Simulation summary

1. monoclinic Nb-V-Ru compound NbVRu (#8): DFT (PBEsol) cell volume per atom 14.6 Å^3/atom
2. orthorhombic LiZrNO (#59): AM05 cell volume per atom 10.8 Å^3/atom
3. Mg2AsP7 (P1), +2% biaxial strain in the (001) plane: r2SCAN+D3(BJ) cell volume per atom 20.3 Å^3/atom
4. ferruccite (NaBF4) (Cmcm), at 1.5 GPa: r2SCAN+D4 cell volume per atom 11.0 Å^3/atom; vs measured: NaBF4 (Cmcm) at ambient pressure: volume 12.11 Å³/atom (diffraction)
5. orthorhombic Ta-Rh-Zn compound TaRh₂Zn (#47): r2SCAN+SOC cell volume per atom 14.6 Å^3/atom
6. KScO2 (P63/mmc): SevenNet-l3i5 (machine-learned potential) cell volume per atom 14.1 Å^3/atom
7. rhombohedral AgTlSe₂ (silver thallium selenide) (#166): MACE-MPA-0 (machine-learned potential) cell volume per atom 23.8 Å^3/atom; vs measured: AgTlSe2 (P-31m): volume 28.01 Å³/atom (diffraction)
8. tetragonal Ga₂AlPSb₂ (#119): PET-MAD-S 1.6 (machine-learned potential) cell volume per atom 26.0 Å^3/atom
9. GeSn2Se2Te (P3m1): DFT (PBEsol) cell volume per atom 26.3 Å^3/atom
10. Sc2PdCu2 (I4/mmm): DFT (PBEsol) cell volume per atom 15.7 Å^3/atom
11. hexagonal N (#194): HSE06+D3 (remark: doubtful: two programs disagree under rev-vdW-DF2) cell volume per atom 21.6 Å^3/atom
12. tetragonal Sr₄SbPBr₂ (#119), P = 1 GPa: hybrid DFT (HSE06) cell volume per atom 33.2 Å^3/atom
13. orthorhombic Cd₃Se₂Te (#44): SevenNet-0 (machine-learned potential) cell volume per atom 32.0 Å^3/atom
14. trigonal ZrVInC (zirconium vanadium indium carbide) (#164): PET-OMAD-S (machine-learned potential) cell volume per atom 15.4 Å^3/atom
15. monoclinic InAl₂P₂Sb (#8): DFT (PBEsol) cell volume per atom 24.6 Å^3/atom
16. tetragonal SnPbTi₂O₆ (tin lead titanium oxide) (#107): DFT (PBEsol) cell volume per atom 12.9 Å^3/atom
17. rutile SnO2 (P42/mnm), -2.4% biaxial strain in the (100) plane: rigid-ion Morse (force field) cell volume per atom 11.7 Å^3/atom; vs measured: unstrained SnO2 (P42/mnm): volume 11.91 Å³/atom (diffraction)
18. trigonal CsKAsH (#156): DFT (PBEsol) cell volume per atom 31.4 Å^3/atom
19. orthorhombic Mg₃MoP₄ (magnesium molybdenum phosphide) (#31): DFT (PBEsol) cell volume per atom 23.4 Å^3/atom
20. tetragonal Sr-Rh-Ga compound SrRhGa (#129): HISS cell volume per atom 24.3 Å^3/atom
21. tetragonal Cu-Al compound CuAl₅ (#140): HSEsol cell volume per atom 16.1 Å^3/atom
22. rhombohedral K₄ZnSb₂ (potassium zinc antimonide) (#166), +2% equibiaxial strain in (101̄0): r2SCAN+D4 cell volume per atom 43.5 Å^3/atom
23. orthorhombic ScLaSi₂ (scandium lanthanum silicide) (#38): TM cell volume per atom 21.7 Å^3/atom
24. tetragonal Rh (#139): GFN1-xTB (tight binding) cell volume per atom 14.5 Å^3/atom; vs measured: Rh (Fm-3m): volume 13.75 Å³/atom (diffraction)